Simulation summary

vdW-DF-cx run on γ-Si₃N₄ in Fd3̄m, cubic finished: total energy with respect to the I4̄3d structure = -38.69 meV atom⁻¹
PBE run on Ge1 O4 Zr1 in I4̄m2, tetragonal finished: c33 = 231.1 GPa, c44 = 38.18 GPa, isotropic Poisson ratio (VRH) = 0.356, polycrystalline longitudinal sound velocity = 6.848 km s⁻¹, speed of sound (shear waves, polycrystal) = 3.241 km s⁻¹, elastic-constant Debye temperature T_D = 461.9 K
PBEsol run on WTe2, sheet, +1% uniaxial strain in its plane, at right angles to a shortest lattice vector finished: work function φ = 4.5 eV
SevenNet-l3i5 (machine-learned potential) run on Mo1 W1 in Cmmm, orthorhombic finished: atomic volume = 16 Å3/atom
PBE run on barium monoferrite (BaFe₂S₄) in I4/m, tetragonal, +1% [100] uniaxial strain finished: atomic volume = 22 Å3/atom
rev-vdW-DF2 run on Pb5Ge3O8 in Cm finished: minimum first-shell coordination distance d_min of Ge = 1.896 Å, d_max from Ge to its first coordination shell = 1.966 Å
r²SCAN0 run on ZrC in F-43m, on the lattice of SnC finished: computed band-gap energy = 1.6 eV
Stillinger-Weber (force field) run on Hg1 S2 Zn1 in P6₃mc, hexagonal, +2.4% [112̄0] uniaxial strain finished: energy relative to the unstrained structure = 3.400 meV atom⁻¹, uniaxial normal stress (compression negative) = 2.050 GPa
optB88-vdW run on Hf1 O2, two-dimensional structure finished: electron affinity χ = 3.2 eV
r2SCAN run on Ga2Cd3SnO8 in Cm finished: D_calc = 6.714 g cm⁻³, mean nearest-neighbor separation = 2.034 Å, unit-cell edge length a = 18.50 Å, unit cell dimension b = 3.130 Å, c-axis lattice parameter = 6.266 Å, lattice parameter β (conventional cell) = 99.51 degrees
PBEsol+D3(BJ) run on zinc-blende SnC, +0.8% [110] uniaxial strain finished: energy relative to the unstrained structure = 0.621 meV atom⁻¹, uniaxial normal stress (compression negative) = 1.823 GPa
SevenNet-l3i5 (machine-learned potential) run on F8 Fe1 Mn3 in P2/m, monoclinic finished: atomic volume = 14 Å3/atom
PBE run on MgZnO2 in P3m1, +3% biaxial strain in the (0001) plane finished: hole effective mass m_h* harmonically averaged over directions = 1.047 m_e, energy relative to the unstrained structure = 15.68 meV atom⁻¹, mean in-plane stress (negative in compression) = 6.629 GPa
PBEsol run on Fe1 In2 Mn1 O6 in P6̄m2, hexagonal, (0001) biaxial strain, ε = +1.5% finished: unit-cell edge length a = 3.400 Å, c-axis lattice parameter = 11.84 Å, D_calc = 6.115 g cm⁻³, mean nearest-neighbor separation = 1.996 Å, minimum first-shell coordination distance d_min of Mn = 1.891 Å, d_max from Mn to its first coordination shell = 1.963 Å
PBE run on As2 Mg2 Sr1 in P3̄m1, trigonal finished: static k value = 15
RPBE run on Li2 Nb1 O6 Ta1 in R3, rhombohedral (remark: doubtful) finished: CBM effective mass = 1.24 m_e
PBE run on Cd1 Dy2 Fe2 Sn3 in Cmcm, orthorhombic finished: atomic volume = 22 Å3/atom
PBEsol run on Cd1 Co1 Te2 in Cm, monoclinic finished: magnetic moment = 0.0 μ_B/atom
PBE run on Al3 Cu1 Ir1 Pt1 in P4mm, tetragonal finished: mean density of states in a window of roughly ±0.2 eV centred on E_F = 0.337 states/eV per atom
PBE+D3 run on NaCl-type InTe finished: atomic volume = 30 Å3/atom; vs lab value: volume = 29.22 Å³/atom (diffraction)
MS2 run on Ge2 S1 Se1 in R3̄m, rhombohedral finished: computed band-gap energy = 0.0 eV; vs lab value: Ge2 S1 Se1 (alloy, Pnma): band gap = 1.38 eV (polarised absorption and photoreflectance)
PBE run on Ta1 W3 in P2/m, monoclinic finished: average distance from the Ta site to its 8 nearest neighbors = 2.784 Å
SCAN run on Ni2AsSb in P-6m2, at 2 GPa finished: atomic volume = 15 Å3/atom
rSCAN run on Mo2SSe3, sheet, +1.5% biaxial strain in its plane finished: hole effective mass m_h* harmonically averaged over directions = 2.722 m_e, energy relative to the unstrained structure = 5.943 meV atom⁻¹, mean in-plane 2D stress (positive = tensile) = 2.150 N/m